First-principles data

crystal	space group	case	theory	volume [Å³/atom]	measured
potassium chromium trifluoride	C2/m, no. 12	-2.4% (001) biaxial strain	DFT-PBE	14.9	unstrained KCrF3 (C2/m): volume = 14.55 Å³/atom (diffraction)
rocksalt germanium carbide	-	-	DFT (LDA)	10.2	-